Task: estimate the GFN1-xTB (tight binding) result for ordered InP0.5As0.5 (P-4m2, no. 115).
Answer: elastic stiffness coefficient c44 22.44 GPa, Hill-averaged Poisson ratio 0.365, Vickers hardness (empirical model) 2.705 GPa, polycrystalline P-wave velocity 4.057 km s⁻¹, polycrystalline transverse sound velocity 1.872 km s⁻¹ and Debye temperature derived from elastic moduli 208.7 K

Task: estimate the DFT-PBE result for Sn4Ni6Li (R-3m, no. 166).
Answer: formation energy per atom -0.22 eV per atom

Task: estimate the BLYP result for ordered AlSb0.25As0.75 (P-43m, no. 215).
Answer: lowest zone-center optical phonon frequency (negative if imaginary) 92.78 cm^-1

Task: estimate the DFT-PBE result for Al6Ni5Co (P2/m, no. 10) (-1.6% isotropic strain within the (001) plane).
Answer: net magnetization 0.02 μB/atom

Q: What does PBE0@PBE give for ordered Hf0.75Zr0.25O2 (Pmm2, no. 25)?
A: The calculated direct gap E_g,dir is 7.236 eV.

Task: estimate the PET-OMAD-S (machine-learned potential) result for ordered Mg0.2Zn0.8S (R3m, no. 160) ((0001) plane strained biaxially by +3%, remaining dimensions unchanged).
Answer: strain-induced change in total energy 17.65 meV per atom and average in-plane stress (tensile positive) 4.451 GPa

Q: What does WC give for ordered Hf0.75Ti0.25S2 (P-4m2, no. 115)?
A: The calculated direct gap E_g,dir is 0.297 eV.

Task: estimate the EAM (force field) result for B2 AlNi (+0.8% isotropic strain within the (110) plane).
Answer: V/N 11.5 Å3/atom
In experiments on unstrained AlNi (Pm-3m), the volume is 11.96 Å³/atom (diffraction).

Task: estimate the r2SCAN+rVV10 result for SnZr2Hf2S10 (P-3m1, no. 164) (-0.75% isotropic strain within the (0001) plane).
Answer: directionally averaged hole effective mass (harmonic mean) 0.720 m₀

Q: What does SevenNet-l3i5 (machine-learned potential) give for PbSi5Ge6 (Cm, no. 8)?
A: The lowest zone-center optical phonon frequency (negative if imaginary) is 45.17 cm^-1.

Q: What does DFT-PBEsol give for kesterite SnZnCu2Se4 (-0.75% [001] uniaxial strain)?
A: The V/N is 23.4 Å3/atom.
When unstrained SnZnCu2Se4 (I-42m) is measured, the volume is 22.93 Å³/atom (diffraction).

Q: What does DFT-PBEsol give for ordered Cd0.375Hg0.375Zn0.25Se (Cmm2, no. 35)?
A: The polycrystalline shear modulus in the Voigt-Reuss-Hill approximation is 17.03 GPa, the polycrystalline Young's modulus (Hill) is 46.28 GPa, the Hill-averaged Poisson ratio is 0.359, the polycrystalline P-wave velocity is 3.425 km s⁻¹, the polycrystalline transverse sound velocity is 1.608 km s⁻¹ and the Debye temperature derived from elastic moduli is 180.1 K.

Task: estimate the PET-OMat-S (machine-learned potential) result for Ti3NbSi2Ge2 (Pmmm, no. 47) (remark: without LO-TO splitting).
Answer: maximum zone-center phonon frequency (no LO-TO splitting) 357 cm^-1

Task: estimate the DFT-PBE result for Co3O4 (Fd-3m, no. 227) (+1.5% isotropic strain within the (001) plane) (remark: doubtful).
Answer: strain-induced change in total energy 1.244 meV per atom and average in-plane stress (tensile positive) 1.705 GPa

Q: What does DFT-PBEsol give for Ni6Pd (Immm, no. 71) ((010) plane strained biaxially by +1.6%, remaining dimensions unchanged)?
A: The calculated electronic band gap is 0.00 eV.

Q: What does DFT-r2SCAN give for NiPtCoFe3 (P3m1, no. 156)?
A: The average DOS within approximately ±0.2 eV of the Fermi level is 0.596 states/eV per atom, the spin polarization near the Fermi level is -58.24 % and the maximum site-projected spin moment is 2.886 μB.

Task: estimate the SevenNet-l3i5 (machine-learned potential) result for W2GeSi3 (Pm) (-1.5% uniaxial strain along [001]).
Answer: V/N 14.0 Å3/atom

Task: estimate the DFT-r2SCAN result for ordered GaTe0.5Se0.5 (P3m1, no. 156).
Answer: calculated electronic band gap 0.90 eV
Experimentally, GaTe0.5Se0.5 (alloy, monoclinic, C2/m) has a band gap of 1.8 eV (nanostructure, photoluminescence).

Task: estimate the SevenNet-l3i5 (machine-learned potential) result for ordered Ba0.5Ca0.5FBr (R3m, no. 160).
Answer: K_0 30 GPa

Task: estimate the DFT-PBE result for ordered Sc0.875In0.125N (P2/m, no. 10) (-1.2% [001] uniaxial strain).
Answer: directionally averaged hole effective mass (harmonic mean) 0.423 m₀, strain-induced change in total energy 2.014 meV per atom and uniaxial stress σ (positive in tension) -4.387 GPa

Task: estimate the PBEsol+D3(BJ) result for Sr (Im-3m) (+1.6% biaxial strain in the (001) plane).
Answer: calculated electronic band gap 0.00 eV
Experiment gives unstrained Sr (Fm-3m) a band gap of 0 eV (a metal, no gap).

Task: estimate the optB88-vdW result for body-centered cubic Nb.
Answer: average DOS within approximately ±0.2 eV of the Fermi level 1.551 states/eV per atom and average Fermi velocity 5.495 10⁵ m/s

Q: What does DFT-PBEsol give for Ge2SiN4 (Cc) (-1% uniaxial strain along [010])?
A: The strain-induced change in total energy is 0.988 meV per atom and the uniaxial stress σ (positive in tension) is -2.965 GPa.

Q: What does GLLB-SC give for PtCs2C2 (P-3m1, no. 164) ((10-10) plane strained biaxially by -2.25%, remaining dimensions unchanged)?
A: The calculated electronic band gap is 2.29 eV.

Q: What does DFT-PBE give for WNbO4 (Cmmm, no. 65) (+1.2% isotropic strain within the (001) plane)?
A: The V/N is 11.8 Å3/atom.

Task: estimate the PET-MAD-S 1.6+D3(BJ) (machine-learned potential) result for GaSb (F-43m, no. 216) (cell parameters taken from InSb) (remark: without LO-TO splitting).
Answer: maximum zone-center phonon frequency (no LO-TO splitting) 176 cm^-1
Experiment gives unstrained GaSb (zinc blende, F-43m) a highest zone-centre phonon of 225.6 cm⁻¹ (Raman scattering).

Q: What does DFT-r2SCAN give for WTiO5 (I4mm, no. 107)?
A: The V/N is 17.4 Å3/atom.

Task: estimate the rev-vdW-DF2 result for GeSi3C3Sn (P3m1, no. 156) (under an applied pressure of 2 GPa).
Answer: lattice parameter a 3.201 Å, c-axis length 25.22 Å, crystal density 4.625 g/cm3, mean nearest-neighbour distance 1.994 Å, shortest bond length from Sn to its first coordination sphere 2.046 Å and longest Sn–neighbour distance in the first coordination sphere 2.258 Å

Task: estimate the PBE+D3(BJ) result for PtTeSe (P3m1).
Answer: average DOS within approximately ±0.2 eV of the Fermi level 0.343 states/eV per atom and average Fermi velocity 5.452 10⁵ m/s

Q: What does DFT-PBEsol give for Y2AlSi2 (Immm) (+4.5% uniaxial strain along [010], other dimensions held)?
A: The average DOS within approximately ±0.2 eV of the Fermi level is 0.495 states/eV per atom, the strain-induced change in total energy is 13.56 meV per atom and the uniaxial stress σ (positive in tension) is 5.163 GPa.

Q: What does DFT-PBEsol give for Al2Y (Fd-3m, no. 227) (+0.5% isotropic strain within the (001) plane)?
A: The V/N is 20.0 Å3/atom.

Task: estimate the PET-OMat-S (machine-learned potential) result for BiIn2Cu2 (P3m1, no. 156).
Answer: elastic stiffness coefficient c44 12.05 GPa, Hill-averaged Poisson ratio 0.415, polycrystalline P-wave velocity 2.900 km s⁻¹, polycrystalline transverse sound velocity 1.105 km s⁻¹ and Debye temperature derived from elastic moduli 133.5 K